First-principles data

crystal, symmetry, case, method, remark, result, expt.
Pd, Fm-3m, +2.25% biaxial strain in the (001) plane, DFT (LDA), -, ab-plane ρ × λ 4.059 10⁻¹⁶ Ω m²; ρλ along the c-axis 4.089 10⁻¹⁶ Ω m², -
tetragonal In3NAs2, No. 119, -, PET-OMAD-S (machine-learned potential), -, bulk modulus 71 GPa, -
rhombohedral InAl3As4, No. 160, -, DFT (LDA), -, calculated E_g^dir 0.943 eV, -
tetragonal LaRuC, No. 129, -, DFT-PBEsol, -, ab-plane ρ × λ 12.97 10⁻¹⁶ Ω m²; ρλ along the c-axis 11.83 10⁻¹⁶ Ω m²; Poisson's ratio (Hill) 0.270; longitudinal sound speed in the polycrystalline material 3.845 km s⁻¹; shear sound speed (polycrystalline) 2.159 km s⁻¹; Debye temperature from elastic constants 268.9 K, -
tetragonal Cu2ZnGeTe4, No. 121, -, DFT (LDA), -, V/N 25.6 Å^3/atom, -
tetragonal PtAg, No. 123, -, DFT-PBEsol, -, room-temperature resistivity 6.5 uOhm cm, -
CaZn2Sb2, P-3m1, at 1 GPa, DFT-r2SCAN, -, V/N 25.0 Å^3/atom, CaZn2Sb2 (P-3m1) at ambient pressure: volume = 25.50 Å³/atom (diffraction)
Al2AsSb, P-4m2, "+2% biaxial strain in the (001) plane, other dimensions held", DFT-PBE, -, minimum optical phonon frequency ω_min at the Γ point (imaginary modes negative) 84.96 cm⁻¹, -
Cu3VSe4, P-43m, on the lattice of Cu3NbSe4, DFT-PBEsol, -, harmonic mean of the directional hole effective masses 0.580 m0, -
rhombohedral BaCO3, No. 160, +1.5% [0001] uniaxial strain, GW (G₀W₀@PBE), -, calculated electronic band gap 7.03 eV, -
hcp Cd, P63/mmc, at 4 GPa, DFT-r2SCAN, -, minimum optical phonon frequency ω_min at the Γ point (imaginary modes negative) 49.28 cm⁻¹, -
antiperovskite Sr3NSb, No. 221, at a pressure of 3 GPa, DFT-PBEsol, -, a 5.042 angstrom; crystallographic density D_x 5.165 g/cc; mean nearest-neighbor separation 2.730 angstrom; shortest Sr–neighbor distance in the first coordination shell 2.521 angstrom; maximum distance from Sr to its first-shell neighbors 2.521 angstrom; volumetric change -5.120 %, "Sr3NSb (cubic antiperovskite, Pm-3m) at ambient pressure: a = 5.173 Å"
MoP, P-6m2, -, DFT-r2SCAN, -, ab-plane ρ × λ 12.96 10⁻¹⁶ Ω m²; ρλ along the c-axis 9.161 10⁻¹⁶ Ω m², -
A15 Mo3Os, No. 223, -, DFT-r2SCAN, -, density of states N(E) averaged over approximately E_F ± 0.2 eV 0.966 states/eV per atom, -
rock-salt MgSe, No. 225, -, DFT-PBE, -, Voigt–Reuss–Hill shear modulus 41.60 GPa; Young's modulus (Voigt–Reuss–Hill average) 101.7 GPa; elastic constant C11 115.0 GPa; elastic constant C12 33.89 GPa; elastic constant C44 42.32 GPa, -
hexagonal NbC, No. 194, using the NbN cell parameters, DFT-r2SCAN, -, elastic constant C33 653.9 GPa; elastic constant C44 66.71 GPa; ħω_p (directional average) 5.750 eV; in-plane Drude plasma frequency 5.094 eV; Drude plasma energy ħω_p along the c axis 6.877 eV; mean ρ_0 × λ over crystal directions 7.705 10⁻¹⁶ Ω m², -
trigonal NbSiC2, No. 156, -, DFT-r2SCAN, doubtful, room-temperature resistivity 143.6 uOhm cm, -
B2 MgAg, -, at a pressure of 15 GPa, DFT-PBEsol, -, room-temperature resistivity 2.5 uOhm cm, MgAg (Pm-3m) at ambient pressure: resistivity = 4.873 μΩ cm
rock-salt YSe, No. 225, -, DFT-r2SCAN, -, room-temperature resistivity 43.9 uOhm cm, -
hexagonal RuAl, No. 187, -, DFT-PBEsol, -, crystallographic density D_x 7.750 g/cc; mean nearest-neighbor separation 2.546 angstrom; a 2.859 angstrom; cell length c 3.875 angstrom; mean distance between the aluminum site and the 12 closest atoms 2.702 angstrom, "RuAl (CsCl type (B2), Pm-3m): density = 7.87 g/cm³ (theoretical density)"
B3 ZnO, -, -, GW (G₀W₀@PBEsol), -, calculated E_g^dir 1.906 eV, band gap = 3.27 eV (zinc blende)
trigonal TaWMoP3, No. 156, -, DFT-PBEsol, -, density of states N(E) averaged over approximately E_F ± 0.2 eV 0.447 states/eV per atom; Voigt–Reuss–Hill shear modulus 138.6 GPa; Young's modulus (Voigt–Reuss–Hill average) 347.7 GPa; elastic constant C11 343.3 GPa; elastic constant C12 137.7 GPa; elastic constant C13 179.7 GPa, -
trigonal Ru2RhNi, No. 156, -, DFT-PBE, -, E_f 0.04 eV atom⁻¹, -
TlCl, Fm-3m, -, DFT-PBEsol, -, V/N 31.7 Å^3/atom, TlCl (Pm-3m): volume = 29.68 Å³/atom (diffraction)